DFT results

When ordered Mo0.75W0.25S2 (space group Pmm2) (+0.8% equibiaxial strain in (010)) is calculated with GFN1-xTB (tight binding) (remark: doubtful: it relaxed to a cell whose proportions differ from the given one's by over 8%), the direction-averaged hole mass mh (harmonic mean) is 0.908 mₑ, the ΔE vs. the undeformed cell is 1.389 meV per atom and the average in-plane stress (tensile positive) is 1.562 GPa.

We ran DFT (PBEsol) on MgCdS2 (space group I-42d) and found that its atomic volume is 23.6 Å^3/atom.

We ran PET-MAD-S 1.6 (machine-learned potential) on a freestanding sheet of WReO6 (biaxially strained in plane by +2.4%) (remark: without LO-TO splitting) and found that its highest-frequency Γ mode without LO–TO splitting is 1052 cm^-1.

Experimentally, NaMnO2 (C2/m) has a volume of 10.70 Å³/atom (diffraction). When sodium manganese dioxide (space group P-1) is calculated with DFT (PBEsol), the atomic volume is 10.7 Å^3/atom.